tetragonal InGa₂N₃ [I-4m2] by DFT-PBEsol (remark: doubtful) -> mean electronic relative permittivity 7.230, long-wavelength refractive index (mean over directions) 2.689 [observed: InGa2N3 (alloy, P63mc): electronic permittivity = 5.48 (film, NIR-UV spectroscopic ellipsometry)]
tetragonal InGa₃P₄ [P-4m2] by DFT-PBEsol (remark: doubtful) -> mean electronic relative permittivity 11.05, long-wavelength refractive index (mean over directions) 3.325
Cu2InGaO4 [P-3m1] by DFT-PBE (remark: doubtful) -> mean electronic relative permittivity 5.638
CSi9 [I-4] by DFT-PBEsol (remark: doubtful) -> mean electronic relative permittivity 14.11, long-wavelength refractive index (mean over directions) 3.756